Computed values

InScMn2O6 in P-3m1, -1.2% biaxial strain in the (0001) plane
functional: DFT (PBEsol)
volume: 11 Å³/atom

Ge2SSe, sheet
functional: HSEsol
electron affinity: 3.2 eV

Mo2Si in I4/mcm
functional: DFT (PBEsol)
theoretical band gap: 0.0 eV

Mn3Co3Ga2N2 in Pmmm, -2% biaxial strain in the (100) plane
functional: DFT (PBEsol)
longest distance from Co to its first shell of neighbours: 1.822 Å
strain normal to the (100) plane: 1.169 %

rock-salt sodium fluoride, under an applied pressure of 2 GPa
functional: r2SCAN meta-GGA
volume: 12 Å³/atom
expt.: NaF (Fm-3m) at ambient pressure: volume 12.44 Å³/atom (303 K, diffraction)

Al2NP in R3m, -0.75% biaxial strain in the (0001) plane
functional: DFT (PBE)
remark: without LO-TO splitting
top optical phonon: 628 cm-1

GeS2Se2Sn, free-standing 2D crystal, both in-plane lattice constants changed by +1.2%
functional: HSE06 hybrid DFT
theoretical smallest direct gap: 1.206 eV

B4FeNi3 in Pm, No. 6, [010]–[001] shear strain: +5.4%
functional: DFT (PBEsol)
mean distance to the nearest neighbour: 1.926 Å
shortest distance from B to its first shell of neighbours: 1.768 Å
longest distance from B to its first shell of neighbours: 1.826 Å